Simulation summary

We ran revPBE on WMo₂ in Fmmm, No. 69 and found that its density of states within about 0.2 eV of the Fermi level is 0.582 states/eV per atom and its mean Fermi velocity is 7.022 10⁵ m/s.

We ran GGA-PBEsol on Ti₂NbTa₂C₅ in R3m, No. 160 (at 1.5 GPa) and found that its density of states within about 0.2 eV of the Fermi level is 0.302 states/eV per atom.

When Zr₄CP₄ in I4/mmm, No. 139 is calculated with GGA-PBEsol, the calculated band gap is 0.00 eV.

When Ni6GeSi in P4/mmm is calculated with LDA (remark: doubtful: the average over energy may be far from the value at the Fermi level itself, and can even change the other way), the density of states within about 0.2 eV of the Fermi level is 0.464 states/eV per atom.

We ran PET-OMat-S (machine-learned potential) on Ta₂NbCN₂ in Pm, No. 6 (+3% biaxial strain in the (100) plane, other dimensions held) and found that its energy relative to the unstrained cell is 43.33 meV/atom and its mean in-plane stress, positive in tension is 17.83 GPa.

Experiment gives unstrained In0.5Ga0.5As (alloy, F-43m) a band gap of 0.81 eV. When CuPt-type In₀.₅Ga₀.₅As (+3.6% biaxial strain in the (0001) plane, other dimensions held) is calculated with RPBE (remark: doubtful: the gap is so narrow that the bands may be crossed or inverted), the calculated smallest direct gap is 0.118 eV.

Experiment gives unstrained CsNiCl3 (P63/mmc) an ordered moment of 1.1 μB (for Ni, neutron diffraction). When CsNiCl₃ in P6₃/mmc, No. 194 (-1.2% uniaxial strain along [0001]) is calculated with GGA-PBEsol, the largest spin moment on one atom is 1.440 μB, the energy relative to the unstrained cell is 0.646 meV/atom and the uniaxial stress, positive in tension is -0.636 GPa.

When InGa₅P₆ in P3m1, No. 156 (+3.6% shear strain between [1-100] and [11-20]) is calculated with r²SCAN, the mean distance to the nearest neighbour is 2.375 Å, the shortest distance from In to its first shell of neighbours is 2.470 Å and the longest distance from In to its first shell of neighbours is 2.552 Å.

We ran GGA-PBEsol on ordered Zr₀.₅Ti₀.₅Si in Pmn2₁, No. 31 and found that its formation energy is -0.92 eV per atom.

We ran GGA-PBEsol on an atomically thin sheet of NbWSe₄ (+1% biaxial strain in its plane) and found that its density of states within about 0.2 eV of the Fermi level is 0.556 states/eV per atom, its energy relative to the unstrained cell is 2.076 meV/atom and its mean in-plane stress, positive in tension is 1.224 N/m.

In the lab, Ta2O5 (phase not stated) shows a formation enthalpy of -486 kcal/mol (298 K). When B-Ta2O5 in C2/c is calculated with LDA (remark: doubtful: it includes the strain energy of another functional's geometry), the formation energy is -3.19 eV per atom.

Measurements on unstrained CuInTe2 (I-42d) find a volume of 29.33 Å³/atom (diffraction). We ran PET-OMAD-S (machine-learned potential) on CuInTe2 in R3m (-0.8% biaxial strain in the (0001) plane) and found that its volume is 29.2 Å³ per atom.

When LaSbN₂I₂ in Pmm2, No. 25 is calculated with LDA (remark: doubtful: the average over energy may be far from the value at the Fermi level itself, and can even change the other way), the density of states within about 0.2 eV of the Fermi level is 0.319 states/eV per atom.

We ran GGA-PBEsol on Ta₃As₅ in P4/mmm, No. 123 and found that its volume is 16.7 Å³ per atom.

We ran GGA-PBEsol on HfTa₂Nb₂N₅ in I4mm, No. 107 (I4mm order with 40% unlike pairs) and found that its volume is 10.7 Å³ per atom.

We ran GGA-PBE on an atomically thin sheet of BiSbSeTe₂ (-1% biaxial strain in its plane) and found that its energy relative to the unstrained cell is 1.486 meV/atom and its mean in-plane stress, positive in tension is -0.762 N/m.